Simulation summary

We ran r²SCAN on Al4NP2As (#8) and found that its mean atomic volume is 18.0 Å^3/atom.

When MgZnCdSe3 (P1) is calculated with GGA-PBEsol, the mean atomic volume is 25.4 Å^3/atom.

When ScAgO2 (P63/mmc) (+1% biaxial strain in the (0001) plane) is calculated with vdW-DF-cx, the mean atomic volume is 13.9 Å^3/atom.

We ran r²SCAN+SOC on ordered Mg1.5Cd0.5Cu (#123) and found that its mean atomic volume is 17.0 Å^3/atom.

When Al3InNP3 (#8) is calculated with PET-OMat-S (machine-learned potential), the mean atomic volume is 19.2 Å^3/atom.

When LiNbOsPb (#216) is calculated with rev-vdW-DF2, the mean atomic volume is 17.0 Å^3/atom.

We ran HSE on Pb7Ge9 (#156) and found that its mean atomic volume is 30.5 Å^3/atom.

When Mg3Cd3Se2Te4 (#156) is calculated with r²SCAN, the mean atomic volume is 32.0 Å^3/atom.

When CsIrTe2 (#166) is calculated with GGA-PBEsol, the mean atomic volume is 29.9 Å^3/atom.

We ran LDA on AgCuGa2O4 (#187) (-3.6% biaxial strain parallel to (0001)) and found that its mean atomic volume is 10.5 Å^3/atom.

When Cd3Zn2Se2Te3 (Imm2) (+2% biaxial strain in the (010) plane) is calculated with PET-OMat-S (machine-learned potential), the mean atomic volume is 31.6 Å^3/atom.

When Ruddlesden-Popper barium orthostannate is calculated with r²SCAN, the mean atomic volume is 16.4 Å^3/atom. Experiment gives it a volume of 16.17 Å³/atom (diffraction).

When SrMgIn2Zn2 (P-3m1) is calculated with GGA-PBEsol, the mean atomic volume is 23.0 Å^3/atom.

We ran r²SCAN on Mg2ZrS2O2 (#8) and found that its mean atomic volume is 17.6 Å^3/atom.

When Mn2RhGe (#123) is calculated with r²SCAN+rVV10, the mean atomic volume is 14.0 Å^3/atom.

We ran MACE-MPA-0 (machine-learned potential) on Cr3WCu4Al4 (#107) and found that its mean atomic volume is 13.1 Å^3/atom.